HSE06@PBE run on monoclinic ordered GeS0.25Se0.75 [Pm, monoclinic] finished: calculated bandgap energy = 1.18 eV [experimental value: GeS0.25Se0.75 (alloy, Pnma): band gap 1.27 eV (nanostructure, diffuse reflectance)]